First-principles data

Calculations on Li2MnF6 (lithium hexafluoromanganate(IV)) [No. 163] (+4.5% strain applied along the [0001] axis) with DFT-PBE yield a net spin moment of 0.33 μB/atom.
With DFT-PBE, we obtain for GeSi5 [Imm2] a calculated bandgap of 0.56 eV.
Measurements on NbCo2 (Fd-3m) find a formation enthalpy of -13.7 kcal/mol, or -0.198 eV/atom (298 K). Calculations on cubic Laves phase NbCo2 with MACE-MPA-0 (machine-learned potential) yield an E_f of -0.16 eV per atom.
In experiments on InSb (F-43m), the microindentation hardness is 220 kgf/mm², the longitudinal speed of sound is 3.8 km/s, the transverse speed of sound is 1.91 km/s (293 K) and the Debye temperature is 203 K (referred to 0 K). In experiments on InSb (sphalerite, F-43m), the Poisson's ratio is 0.27. With PBE+D3(BJ), we obtain for wurtzite indium antimonide (remark: doubtful) a single-crystal elastic constant C44 of 15.16 GPa, a polycrystalline Poisson's ratio ν (Hill average) of 0.307, a Vickers hardness (empirical model) of 2.775 GPa, a polycrystalline P-wave velocity of 3.428 km/s, a shear sound speed (polycrystalline) of 1.811 km/s and a Debye characteristic temperature from elastic data of 184.2 K.
Calculations on Hf3ZrN4 [No. 65] (biaxial ε∥ = -1.5%, (001) plane) with DFT-PBEsol yield a longest N–X distance (X = first-shell neighbor) of 2.276 Å and an εzz (z normal to the (001) plane) of 1.089 %.
Calculations on Sc2Pd3Al3 [No. 115] (biaxial ε∥ = +2.25%, (001) plane) with MACE-MPA-0 (machine-learned potential) yield a strain energy of 7.164 meV atom⁻¹ and an average in-plane normal stress (+ tensile, − compressive) of 2.936 GPa.
Calculations on Sc2InAlN4 [No. 10] (strained +1.8% in shear between [100] and [010]) with SevenNet-l3i5 (machine-learned potential) yield a strain energy of 1.061 meV atom⁻¹ and a σ_shear of 1.681 GPa.
With DFT-PBE, we obtain for La4Si3O12 [R-3] an E_f of -3.06 eV per atom.
With DFT-r2SCAN, we obtain for La3TiAl2O9 [P4/mmm] a density of states N(E) averaged over approximately EF ± 0.4 eV of 0.157 states/eV per atom and a spin polarisation near the Fermi level of 49.53 %.
Calculations on KBiRu2O6 [No. 44] (-4.5% [001] uniaxial strain, lateral dimensions fixed) with DFT-r2SCAN yield a net spin moment of 0.40 μB/atom.
With DFT-PBE, we obtain for MgS (magnesium sulfide) [No. 186] an electron effective mass m* of 0.25 m_0.
Calculations on NbMo3S8 [No. 6] with PBE+D3(BJ) yield an E_f of -0.88 eV per atom.
With DFT-HSE06, we obtain for a sheet of SnHfS2Se2 an ionization potential (IP) of 6.29 eV.
Calculations on SmTiO2S [No. 123] with MACE-MPA-0 (machine-learned potential) yield a volume per atom of 14.8 A^3/atom.
With HSE06@PBE, we obtain for a two-dimensional (2D) nanosheet of CdSn5O6 (constrained to the MgSn5O6 lattice) a calculated bandgap of 2.31 eV.
Calculations on SnCd2Se2Te [No. 156] (pressure: 1.5 GPa) with DFT-PBEsol yield a volumetric strain of -2.262 %.
Calculations on PdNi3Si2 [No. 164] with DFT-PBE yield a volume per atom of 11.9 A^3/atom.
Calculations on ZrSnS4 [No. 10] with DFT (LDA) yield a compression modulus of 45 GPa.
With PET-OMat-S+D3(BJ) (machine-learned potential), we obtain for CuGa5S8 [No. 111] a G_VRH of 33.28 GPa, an isotropic Young's modulus in the Voigt–Reuss–Hill (VRH) scheme of 81.96 GPa, a single-crystal elastic constant C11 of 81.39 GPa, a single-crystal elastic constant C12 of 45.25 GPa, a single-crystal elastic constant C13 of 33.32 GPa and a single-crystal elastic constant C33 of 74.01 GPa.
With GLLB-SC, we obtain for HfZrO4 (HZO) [No. 59] an electron effective mass m* of 1.19 m_0.
With DFT-PBE, we obtain for NbWSi4 [No. 38] a volume per atom of 14.5 A^3/atom.
Calculations on RuNiAl2 [P4/mmm] (+1.6% biaxial strain in the (001) plane, other dimensions held) with MACE-MPA-0 (machine-learned potential) (remark: without LO-TO splitting) yield a highest optical phonon frequency at Γ of 362 cm-1.
With MACE-MPA-0 (machine-learned potential), we obtain for Al3BSb2As2 [Pmm2] a G_VRH of 26.40 GPa, an isotropic Young's modulus in the Voigt–Reuss–Hill (VRH) scheme of 70.12 GPa, a polycrystalline Poisson's ratio ν (Hill average) of 0.328, a Vickers hardness (empirical model) of 3.987 GPa, a polycrystalline P-wave velocity of 4.923 km/s and a shear sound speed (polycrystalline) of 2.492 km/s.
Calculations on PbAu2ZrSe4 [No. 44] with MACE-MPA-0 (machine-learned potential) (remark: doubtful: it relaxed to a cell whose proportions differ from the given one's by over 8%) yield a volume per atom of 25.9 A^3/atom.
With DFT (LDA), we obtain for a two-dimensional (2D) nanosheet of ZrTiP2Br2 (remark: doubtful) a density of states N(E) averaged over approximately EF ± 0.2 eV of 0.298 states/eV per atom.
Calculations on InAlO3 [No. 160] with AM05 yield a compression modulus of 185 GPa.
When GaAlO3 (alloy, R-3c) is measured, the band gap is 6.45 eV (film, XPS energy-loss onset). Calculations on GaAlO3 [No. 161] (biaxial ε∥ = -1.2%, (0001) plane) with PBE0@PBE yield a calculated bandgap of 6.63 eV.
Calculations on FeZn3C4 [No. 71] with DFT-PBE yield a volume per atom of 10.2 A^3/atom.
With rSCAN, we obtain for Al4P3As [I-42m] (-1% biaxial strain in the (001) plane) an electron effective mass m* of 0.31 m_0.
With HSE06@PBE, we obtain for Mg2Cl3Br [No. 156] a calculated bandgap of 5.78 eV.
When LaScO3 (perovskite, Pnma) is measured, the density is 5.786 g/cm³ (from unit-cell volume). With DFT (LDA), we obtain for LaScO3 (lanthanum scandate) [No. 156] a lattice constant a of 3.656 Å, a lattice constant c of 5.685 Å, a theoretical density of 5.850 g/cm3 and a mean nearest-neighbour (NN) spacing of 2.165 Å.
With MACE-MPA-0 (machine-learned potential), we obtain for Al2AsSb [Pmn21] (-4.5% uniaxial strain along [010], other dimensions held) a strain energy of 19.70 meV atom⁻¹ and a stress along the uniaxial loading direction (positive for tension) of -5.529 GPa.